Computed values

Within r2SCAN and r2SCAN+rVV10, monoclinic KSbS₂ [C2/c, no. 15] is found to have a low-frequency dielectric constant of 15.4.
In experiments on ZnP2 (P21/c), the static permittivity is 9.3 (along c). Within r2SCAN, β-ZnP2 [P21/c] is found to have a low-frequency dielectric constant of 10.1.
Within r2SCAN, orthorhombic NaCaAsO₄ [Pnma, no. 62] is found to have a root-mean-square displacement of arsenic atoms along a at 298 K of 0.077 Å, a root mean square displacement (RMSD) of As along the crystallographic b axis at 298 K of 0.080 Å, a u_rms,∥c(As, 298 K) of 0.073 Å, a root-mean-square displacement of oxygen atoms along a at 298 K of 0.101 Å, a root mean square displacement (RMSD) of O along the crystallographic b axis at 298 K of 0.102 Å and a u_rms,∥c(O, 298 K) of 0.095 Å.
Within r2SCAN and HSE06, trigonal SrPdRhO₆ [P312, no. 149] is found to have a C11 of 194 GPa, a C12 of 104 GPa, a C13 of 67.6 GPa, a C33 of 106 GPa, a C44 of 41.5 GPa and a C15 of -13.3 GPa.
trigonal FeAlTeO₆ [P3̄1c, no. 163] was studied in r2SCAN+U (remark: without LO-TO splitting), where its maximum zone-center phonon frequency (no LO-TO splitting) equals 777 cm-1.
Within HSE06 with spin–orbit coupling, hole-type charge carriers in trigonal Ba₂SrTe₃ [P3̄m1, no. 164] is found to have a Seebeck coefficient α for a doping density of 1e+18/cm³ at room temperature of 465 μV K⁻¹, a Seebeck coefficient α for a doping density of 1e+19/cm³ at room temperature of 271 μV K⁻¹, a Seebeck coefficient α for a doping density of 1e+20/cm³ at room temperature of 107 μV K⁻¹ and a Seebeck coefficient α for a doping density of 1e+21/cm³ at room temperature of 24 μV K⁻¹.
Within HSE06 with spin–orbit coupling, conduction-band electrons in orthorhombic BaLaAuS₃ [Cmcm, no. 63] is found to have a Seebeck coefficient α for a doping density of 1e+18/cm³ at room temperature of -496 μV K⁻¹, a Seebeck coefficient α for a doping density of 1e+19/cm³ at room temperature of -301 μV K⁻¹, a Seebeck coefficient α for a doping density of 1e+20/cm³ at room temperature of -127 μV K⁻¹ and a Seebeck coefficient α for a doping density of 1e+21/cm³ at room temperature of -35 μV K⁻¹.
Within r2SCAN+rVV10, tetragonal AgInSnTe₄ [I4̄, no. 82] (at 600 K) is found to have an upper cut-off frequency enclosing 50% of the integrated spectral thermal conductivity κ(ω) of 24 cm-1 and an upper cut-off frequency enclosing 90% of the integrated spectral thermal conductivity κ(ω) of 44 cm-1.
rhombohedral CuAlF₆ [R3̄, no. 148] was studied in r2SCAN and HSE06, where its highest LO frequency of the IR-active modes equals 735 cm-1.
Within r2SCAN, Ca2Sc2Si2O [I4/mmm] is found to have an average second-order on-site IFC of Ca atoms of 67 N/m, an average second-order on-site IFC of Sc atoms of 153 N/m, an average second-order on-site IFC of Si atoms of 98 N/m and an average second-order on-site IFC of O atoms of 149 N/m.
trigonal KPtIO₆ [P312, no. 149] (at 300 K) was studied in r2SCAN, where its cubic-to-harmonic force ratio in percent at classical thermal displacements equals 13, its percent 4-phonon contribution to τ⁻¹ of heat-carrying phonons equals 10 and its 100 × κ_C/(κ_P + κ_C) equals 1.
Within PBEsol on HSE06 bands, conduction-band electrons in β-Si₃N₄ is found to have a maximum phonon energy of 143 meV.
tetragonal CdZnTe₂ [P4̄m2, no. 115] was studied in r2SCAN+rVV10, where its Δa/a_0 in percent at a ΔV/V_0 of 1% equals 0.35 and its linear strain along c (%) per 1% increase in volume equals 0.30.
Within r2SCAN, w-BN is found to have a max. EO coefficient r_ij of 0.39 pm/V, a maximum n³r of 3.81 pm/V and a maximum electro-optic figure of merit n³r/ε (ε along the field) of 0.53 pm/V.
Within r2SCAN and PBEsol+U, Zn4MnSe5 [Cm] is found to have a C11 of 109 GPa, a C12 of 34.8 GPa, a C13 of 44.2 GPa, a C22 of 103 GPa, a C23 of 47.6 GPa and a C33 of 97.6 GPa.
Conduction-band electrons in monoclinic InSbS₄ [P2/m, no. 10] was studied in r2SCAN with spin–orbit coupling (remark: The undoped crystal's own electrons and holes change the coefficient by 10 μV/K or more up to 10¹⁸ per cm³ at 600 K and up to 10¹⁹ at 900 K, and the second set's often at heavier doping and lower temperature too. Those values hang on the gap, and on giving electrons and holes the same relaxation time. r2SCAN usually makes a gap too narrow. HSE06 gives these bands a gap of 1.13 eV), where its Seebeck coefficient α for a doping density of 1e+18/cm³ at 900 K equals -186 μV K⁻¹, its Seebeck coefficient α for a doping density of 1e+19/cm³ at 900 K equals -332 μV K⁻¹, its Seebeck coefficient α for a doping density of 1e+20/cm³ at 900 K equals -233 μV K⁻¹ and its Seebeck coefficient α for a doping density of 1e+21/cm³ at 900 K equals -93 μV K⁻¹.
Within r2SCAN, triclinic Li₄P₂O₇ [P1̄, no. 2] (at 600 K) is found to have a lattice thermal conductivity (κ_l) along [100] of 3.0 W/m-K, a lattice thermal conductivity along the b axis of 2.8 W/m-K and a lattice thermal conductivity κ_l in the c direction of 3.1 W/m-K.
Within r2SCAN with spin–orbit coupling, hole-type charge carriers in monoclinic InSbTe₃ [P2₁/m, no. 11] (remark: The undoped crystal's own electrons and holes change the coefficient by 10 μV/K or more up to 10²⁰ per cm³ at 300 K, up to 10²¹ at 600 K and up to 10²¹ at 900 K, and the second set's often at heavier doping and lower temperature too. Those values, of which some even have their sign reversed, hang on the overlap, and on giving electrons and holes the same relaxation time. r2SCAN can close a real gap. HSE06 gives these bands no gap) is found to have a Seebeck coefficient α for a doping density of 1e+18/cm³ at 600 K of -29 μV K⁻¹, a Seebeck coefficient α for a doping density of 1e+19/cm³ at 600 K of -25 μV K⁻¹, a Seebeck coefficient α for a doping density of 1e+20/cm³ at 600 K of 11 μV K⁻¹ and a Seebeck coefficient α for a doping density of 1e+21/cm³ at 600 K of 64 μV K⁻¹.
Within r2SCAN, alpha-LiGaO₂ is found to have an average Li vibrational frequency ω_av of 336 cm-1, an average Ga vibrational frequency ω_av of 243 cm-1 and an average O vibrational frequency ω_av of 452 cm-1.
Within r2SCAN, rhombohedral CuF₃ [R3̄c, no. 167] is found to have an rms vibrational amplitude of copper along a single axis at T = 298 K of 0.065 Å and an rms vibrational amplitude of fluorine along a single axis at T = 298 K of 0.095 Å.
Conduction-band electrons in rhombohedral Sr₃YRhO₆ [R3̄c, no. 167] was studied in r2SCAN with spin–orbit coupling (remark: The electrons are so heavy that they may hop rather than move in bands, which the calculation assumes), where its Seebeck coefficient α for a doping density of 1e+18/cm³ at 600 K equals -845 μV K⁻¹, its Seebeck coefficient α for a doping density of 1e+19/cm³ at 600 K equals -647 μV K⁻¹, its Seebeck coefficient α for a doping density of 1e+20/cm³ at 600 K equals -448 μV K⁻¹ and its Seebeck coefficient α for a doping density of 1e+21/cm³ at 600 K equals -251 μV K⁻¹.
Na3Y3(BO3)4 [P63mc] was studied in r2SCAN, where its low-frequency dielectric constant equals 8.4.
Within PBEsol, 2H-AgNiO2 [P63/mmc] is found to have a 300 K current-weighted mean free path of conduction electrons of 1.6 nm and a conductivity spin polarization (σ_maj − σ_min)/(σ_maj + σ_min) of 0.0 %.
Within HSE06 with spin–orbit coupling, hole-type charge carriers in triclinic Fe₃Al₂Si₃ [P1̄, no. 2] is found to have a largest ratio of power factor to scattering time at room temperature of 7.9 ×10¹⁰ W/(m K² s), a largest ratio of power factor to scattering time at 600 K of 19 ×10¹⁰ W/(m K² s) and a largest ratio of power factor to scattering time at 900 K of 29 ×10¹⁰ W/(m K² s).
monoclinic BaAg₂SnSe₂S₂ [C2, no. 5] was studied in r2SCAN, where its index of refraction (polarization at polar angle 51° from z, azimuth 0° from x) equals 2.431, its refractive index for polarisation parallel to the b-axis equals 2.607 and its refractive index for light polarized along the c axis equals 2.695.
Within r2SCAN, orthorhombic CsLiSO₄ [Pnma, no. 62] (remark: has imaginary modes) is found to have a softest phonon mode frequency (negative if unstable) of -40 cm-1, a maximum phonon wavenumber of 1225 cm-1 and a highest LO phonon frequency at Γ of 1225 cm-1.
hexagonal Na₃Ca₃InP₄ [P6₃mc, no. 186] was studied in r2SCAN, where its main Raman peak position equals 149 cm-1, its percent area of the most intense Raman band equals 46, its Raman efficiency (strongest line) equals 1200 ×10⁻⁹ per cm per sr, its Raman efficiency (total) equals 2600 ×10⁻⁹ per cm per sr and its isotropic average of the electronic dielectric tensor equals 6.59.
BaTi2O5 [C2] was studied in r2SCAN (remark: signs depend on the cell's orientation), where its 63 component of the linear electro-optic tensor r equals -2.55 pm/V and its 52 component of the linear electro-optic tensor r equals -0.26 pm/V.
Within r2SCAN, Ag2PbO2 [C2/c] is found to have a high-frequency dielectric constant of 6.85, an ionic contribution to the dielectric constant of 5.16, an optical refractive index of 2.62, a birefringence of 0.068, a normal-incidence reflectivity from ε_∞ of 0.200 and an electronic polarisability of 13.9 Å³ per formula unit.
SrPtO3 [Cmcm] was studied in r2SCAN with spin–orbit coupling (remark: The undoped crystal's own electrons and holes change the coefficient by 10 μV/K or more up to 10¹⁸ per cm³ at 900 K, and the second set's often at heavier doping and lower temperature too. Those values hang on the gap, and on giving electrons and holes the same relaxation time. r2SCAN usually makes a gap too narrow. HSE06 gives these bands a gap of 2.86 eV), where its undoped electrical conductivity over relaxation time along the a axis at 900 K equals 0.0043 ×10¹⁸ per Ω m s, its σ_bb/τ at zero doping and T = 900 K equals 0.0027 ×10¹⁸ per Ω m s and its intrinsic electrical conductivity in the c direction divided by the relaxation time at 900 K equals 0.0052 ×10¹⁸ per Ω m s.
monoclinic AgBiO₂ [P2₁/m, no. 11] was studied in r2SCAN+rVV10, where its distance to the convex hull equals 26 meV per atom, its cohesive energy (E_coh) equals 3.73 eV per atom, its ρ equals 8.34 g/cc and its ΔH_f (incl. SOC) equals -0.772 eV per atom.
Within r2SCAN with spin–orbit coupling, hexagonal Sr₃Co(CN)₃ [P6₃/m, no. 176] (remark: The undoped crystal's own electrons and holes change the coefficient by 10 μV/K or more up to 10¹⁸ per cm³ at 900 K, and the second set's often at heavier doping and lower temperature too. Those values hang on the gap, and on giving electrons and holes the same relaxation time. r2SCAN usually makes a gap too narrow. HSE06 gives these bands a gap of 1.68 eV) is found to have a thermoelectric power of the undoped crystal at 900 K of -459 μV K⁻¹.